pyrargyrite (Ag3SbS3): theory against experiment

### Highest zone-center phonon (calculated without LO-TO splitting)
| source | value | notes |
|---|---|---|
| DFT (PBE) | 323.4 cm⁻¹ | calculated |
| DFT (PBEsol) | 325.1 cm⁻¹ | calculated |
| DFT (r2SCAN) | 334.8 cm⁻¹ | calculated |
| experiment | 322 cm⁻¹ | powder, 77 K, infrared absorption |

### C13
| source | value | notes |
|---|---|---|
| DFT (r2SCAN) | 26.3 GPa | calculated |
| experiment | 28 GPa | pyrargyrite, single crystal |

### C44
| source | value | notes |
|---|---|---|
| DFT (r2SCAN) | 8.5 GPa | calculated |
| experiment | 11.6 GPa | pyrargyrite, single crystal |